Computed values

GaAlNP in R3m, (11-20) surface, 3.5 Å film by LDA -> electron affinity (EA) 3.49 eV
zinc-blende Sn₀.₅Ge₀.₅, (110)-oriented surface, 11.0 Å layer with hydrogen surface passivation by PBE -> electron affinity (EA) 4.18 eV
Sr₂NF (strontium nitride fluoride), (112̄0) thin film, t_film ≈ 8 Å, surface ∥ parent {110}_cubic, outermost F → Br by PBE+D3(BJ) -> electron affinity (EA) 1.89 eV
rutile TiO2 in P42/mnm, (001) surface, 5.9 Å film by PW91 -> electron affinity (EA) 4.10 eV; vs measured: TiO2 (rutile, P42/mnm): electron affinity 4 eV (single crystal, derived from Au barrier height, assuming effective mass 9 m0, Au Schottky barrier)
orthorhombic germanium monoselenide, 2D slab, 1-layer by LDA -> electron affinity (EA) 3.69 eV; vs measured: GeSe (Pnma): electron affinity 4.27 eV (ionisation energy less the band gap)
ordered Sn₀.₂₅Si₀.₇₅ in Fmm2, #42, (010)-oriented surface, 19.2 Å layer with hydrogen surface passivation by SCAN -> electron affinity (EA) 3.86 eV
2H-gallium(III) antimonide, (101̄0)-oriented surface, 7.5 Å thin film by PBEsol -> electron affinity (EA) 4.09 eV; vs measured: GaSb (F-43m): electron affinity 4.03 eV
ordered Hf₀.₅Ti₀.₅O₂ in P2/c, #13, (001)-oriented surface, 10.3 Å thin film by r2SCAN -> electron affinity (EA) 3.64 eV
Cl6 Li2 Re1 in R3̄, #148, 2D slab, 1-layer by PBE+D3(BJ) -> electron affinity (EA) 5.29 eV
NaYS₂ (sodium yttrium sulfide) in R3̄m, #166, (112̄0)-oriented surface, 6.0 Å thin film by PBE -> electron affinity (EA) 2.86 eV
orthorhombic NaO₄Cl, (001)-oriented surface, 7.1 Å thin film by PBEsol -> electron affinity (EA) 2.06 eV
Be1 S2 Se1 Zn2 in P3m1, #156, (112̄0)-oriented surface, 3.7 Å thin film by PW91 -> electron affinity (EA) 3.06 eV
S3 Sb2 Sc2 Te3 in Cm, #8, 2D slab, 1-layer by LDA -> electron affinity (EA) 4.48 eV
Be2 Na2 O3 in P2₁/c, #14, (001)-oriented surface, 12.3 Å thin film by PBEsol -> electron affinity (EA) 1.56 eV
BiSbSe3 in R3m, sheet, 3 layers by HSE06 (remark: doubtful) -> electron affinity (EA) 5.09 eV
Hf1 S2 Se2 Zr1 in Cm, #8, 2D slab, 1-layer by PBE+D3(BJ) -> electron affinity (EA) 5.11 eV
Ge5Si2C in P3m1, (11-20) surface, 9.4 Å film by PBE -> electron affinity (EA) 4.31 eV
ordered Cd₀.₅Zn₀.₅O, (112̄0) thin film, ~8 Å thick, indexed on the ordered crystal's axes, outermost Cd replaced by Hg by HSE06@PBE -> electron affinity (EA) 5.02 eV
Bi1 I6 Sb1 in R3, #146, 2D slab, 3-layer by PBE+D3 -> electron affinity (EA) 3.94 eV
CuPt-type In₀.₅Ga₀.₅As, (112̄0)-oriented surface, 10.4 Å thin film by PBEsol+D3 -> electron affinity (EA) 3.98 eV
Mo3 S5 Se1 in Cm, #8, 2D slab, 1-layer by PBE+D3(BJ) (remark: doubtful) -> electron affinity (EA) 4.17 eV
PbI₂ (lead diiodide) in P6₃mc, #186, 2D slab, 3-layer by HSE06@PBE -> electron affinity (EA) 3.63 eV
Cd1 Sn1 Te3 in R3m, #160, (112̄0)-oriented surface, 4.4 Å thin film by PBE -> electron affinity (EA) 3.95 eV
Bi1 In1 S3, Ge at the In position in a sheet, 1 out of 7 by HSE06@PBE (remark: doubtful) -> electron affinity (EA) 5.18 eV
Al1 H1 O2, 2D slab by PBE -> electron affinity (EA) 1.42 eV
zircon-type thorium orthosilicate, (110)-oriented surface, 10.1 Å thin film by PBEsol -> electron affinity (EA) 2.82 eV
Bi2Sb2STeSe4 in Pm, sheet, 1 layer by r2SCAN+rVV10 (remark: doubtful) -> electron affinity (EA) 4.93 eV
Hg2SSe in P3m1, (11-20) surface, 8.7 Å film by PBE -> electron affinity (EA) 4.72 eV
N5 Sc4 Y1 in C2/m, #12, (100)-oriented surface, 18.8 Å thin film by PBE -> electron affinity (EA) 3.51 eV
GeSb₂Te₄ (GST-124) in R3m, #160, 2D slab, 1-layer by r2SCAN (remark: doubtful) -> electron affinity (EA) 4.16 eV
GeSi2N4 in P21/m, (010) surface, 5.9 Å film by PBEsol -> electron affinity (EA) 4.64 eV
ordered ZnS₀.₈Se₀.₂ in Cm, #8, (010)-oriented surface, 3.8 Å thin film by PBEsol -> electron affinity (EA) 3.25 eV